Simulation summary

CsMnBr3 (P63/mmc) by r²SCAN+U+rVV10 => largest atomic moment 4.54 μB, magnetisation 0.00 T, lead of parallel spins over the best other order -25 meV per magnetic atom; vs measured: ordered moment = 3.3 μB (for Mn, extrapolated to 0 K, by neutron scattering)
FeOs4AlB2 (P-6m2) by r2SCAN meta-GGA => largest atomic moment 2.96 μB, magnetisation 0.00 T, size of the spin polarisation at Fermi level 0.00 %, lead of parallel spins over the best other order -142 meV per magnetic atom
YNbF6 (C2/m) by r2SCAN meta-GGA => largest atomic moment 0.97 μB, magnetisation 0.19 T
Cr3SnN (P-4m2, tetragonal) by r2SCAN meta-GGA (remark: the magnetic order is undecided) => largest atomic moment 2.69 μB, magnetisation 0.00 T, size of the spin polarisation at Fermi level 0.00 %, lead of parallel spins over the best other order -129 meV per magnetic atom
CaMnAl2O6 (Cmcm, orthorhombic) by r²SCAN+U => largest atomic moment 2.64 μB, magnetisation 0.00 T, lead of parallel spins over the best other order -2 meV per magnetic atom
Na2MgMn2P2H2 (Cmce, orthorhombic) by r2SCAN meta-GGA => largest atomic moment 3.69 μB, magnetisation 0.00 T, lead of parallel spins over the best other order -569.8 meV per magnetic atom
Mn2FeO6 (P-31m, trigonal) by r²SCAN+U+rVV10 => largest atomic moment 2.68 μB, magnetisation 1.00 T, lead of parallel spins over the best other order 1 meV per magnetic atom
CoScZrO5 (P21, monoclinic) by r²SCAN+U => largest atomic moment 2.94 μB, magnetisation 0.00 T, lead of parallel spins over the best other order -57 meV per magnetic atom
Sc3Si4Bi3 (P4/mmm) by r²SCAN+rVV10 (remark: the magnetic order is undecided) => largest atomic moment 0.38 μB, magnetisation 0.00 T, size of the spin polarisation at Fermi level 0.00 %, lead of parallel spins over the best other order 0.0 meV per magnetic atom
Ru2VO4F2 (Pnnm, orthorhombic) by r²SCAN+U (remark: the magnetic order is undecided) => largest atomic moment 1.55 μB, magnetisation 0.00 T, size of the spin polarisation at Fermi level 0.00 %, lead of parallel spins over the best other order 0.0 meV per magnetic atom
Pb4Fe3ScO4(BO3)4 (P-1) by r²SCAN+U+rVV10 => largest atomic moment 3.96 μB, magnetisation 0.16 T, lead of parallel spins over the best other order -26 meV per magnetic atom
KBi2ScTiOs2O12 (P1, triclinic) by HSE06 hybrid DFT => largest atomic moment 1.34 μB, magnetisation 0.00 T, lead of parallel spins over the best other order -47.2 meV per magnetic atom
LuMnSi (Pnma, orthorhombic) by r2SCAN meta-GGA => largest atomic moment 3.49 μB, magnetisation 0.00 T, size of the spin polarisation at Fermi level 0.00 %, lead of parallel spins over the best other order -123 meV per magnetic atom; vs measured: ordered moment = 2.18 μB (for Mn, at 2 K, by neutron diffraction)
SrFeSi2O6 (P-1, triclinic) by r²SCAN+U => largest atomic moment 3.49 μB, magnetisation 0.00 T, lead of parallel spins over the best other order -2 meV per magnetic atom
WNF (Pnma, orthorhombic) by r2SCAN meta-GGA (remark: the magnetic order is undecided) => largest atomic moment 0.18 μB, magnetisation 0.15 T, size of the spin polarisation at Fermi level 29 %, lead of parallel spins over the best other order 1 meV per magnetic atom
BaMn2Te2S (Pmmn, orthorhombic) by r²SCAN+rVV10 => largest atomic moment 3.99 μB, magnetisation 0.00 T, lead of parallel spins over the best other order -196 meV per magnetic atom